HLE17 run on SnSiO₄ (space group P4̄2₁m) finished: computed electronic band gap = 2.5 eV
LDA run on Zn₂Be₂TeSe₃ (space group Pm) finished: computed electronic band gap = 1.2 eV
r²SCAN+rVV10 run on ZrHf₃N₄ (space group Pmm2), in the Hf₃TiN₄ lattice finished: computed electronic band gap = 0.0 eV
GLLB-SC run on B₅P₂AsSb₂ (space group C2) finished: computed electronic band gap = 1.6 eV
LAK run on Si (silicon) (space group Ia3̄), +0.5% biaxial strain parallel to (111) finished: computed electronic band gap = 0.0 eV [lab value: unstrained Si (BC8, Ia-3): band gap = 0.03 eV (direct)]
PBEsol+D3 run on In2GaAlP4 (space group R3m) finished: computed electronic band gap = 1.0 eV [lab value: Al0.25Ga0.25In0.5P (alloy, F-43m): band gap = 2.25 eV (disordered alloy, at direct-indirect crossover composition)]
HSEsol run on SnSi₃Ge₄ (space group Pm) finished: computed electronic band gap = 0.8 eV
TM run on ZnAg₂Mg (space group P4/mmm) finished: computed electronic band gap = 0.0 eV
vdW-DF-C09 run on Ir₂Hf (space group Cmmm) finished: computed electronic band gap = 0.0 eV
r²SCAN+D3(BJ)+SOC run on Ga₂In₂As₃Sb (space group P3m1), -1.6% [11̄00] uniaxial strain finished: computed electronic band gap = 0.0 eV
HSE run on MoNaLiSe₄ (space group I4̄) finished: computed electronic band gap = 1.7 eV
GLLB-SC run on CdBeO₂ (space group I4̄2d), -2% [100] uniaxial strain finished: computed electronic band gap = 3.0 eV
LDA run on wurtzite SiGe finished: computed electronic band gap = 0.4 eV [lab value: Si0.5Ge0.5 (alloy, amorphous): optical gap = 1.45 eV (film, hydrogenated a-Si,Ge:H, about 50 at.% Ge, glow discharge, Tauc plot)]
TPSSh run on Al₄GaP₂N₃ (space group C2) finished: computed electronic band gap = 2.1 eV
GGA-PBEsol run on SnHgAg₂Te₄ (space group I4̄2m) finished: computed electronic band gap = 0.0 eV
B3LYP run on InKO₂ (space group R3̄m) finished: computed electronic band gap = 3.9 eV
r²SCAN+D3(BJ) run on TiZrHfS₆ (space group Cm) finished: computed electronic band gap = 0.7 eV
HSE run on AuK₃SeS (space group R3c) finished: computed electronic band gap = 3.3 eV
HSE06+D3(BJ) run on As₄S₃O (space group P1), +1.5% biaxial strain parallel to (001) finished: computed electronic band gap = 0.8 eV
HSE run on MnPtNi4 (space group Cmmm) finished: computed electronic band gap = 0.0 eV
HSE run on VZrC (space group Cmmm) finished: computed electronic band gap = 0.0 eV
WC run on TlCdAsSe (space group R3m) finished: computed electronic band gap = 0.0 eV
DD-r²SCANH run on InTlBr₂Cl (space group P1) finished: computed electronic band gap = 2.6 eV
rVV10 run on PbBr₂ (lead(II) bromide) (space group P3m1) finished: computed electronic band gap = 2.2 eV [lab value: PbBr2 (Pnma): optical gap = 3.93 eV (8 K, two-photon excitation spectroscopy)]
vdW-DF-C09 run on NiRuSc₂ (space group Fm3̄m) finished: computed electronic band gap = 0.0 eV
rSCAN run on TiGe₂ (titanium digermanide) (space group I4/mmm) finished: computed electronic band gap = 0.0 eV [lab value: TiGe2 (Fddd): band gap = 0 eV (metallic, no gap)]
LDA (VWN) run on AlZnTa₂ (space group Amm2), +3% biaxial strain parallel to (001) finished: computed electronic band gap = 0.0 eV
HSEsol run on Pt₃Ba (space group R3̄m) finished: computed electronic band gap = 0.0 eV
DSH run on Li2MgZnN2 (space group R3m), +4.5% shear strain between [11-20] and [1-100] finished: computed electronic band gap = 3.1 eV
r²SCAN+D4 run on hexagonal mercury(II) oxide, +1.6% [0001] uniaxial strain finished: computed electronic band gap = 1.7 eV [lab value: unstrained HgO (Pnma): band gap = 1.9 eV (powder)]
HSE03 run on InNiBa (space group P6₃/mmc) finished: computed electronic band gap = 0.0 eV
WC run on BeHg3S4 (space group I-42m) finished: computed electronic band gap = 0.4 eV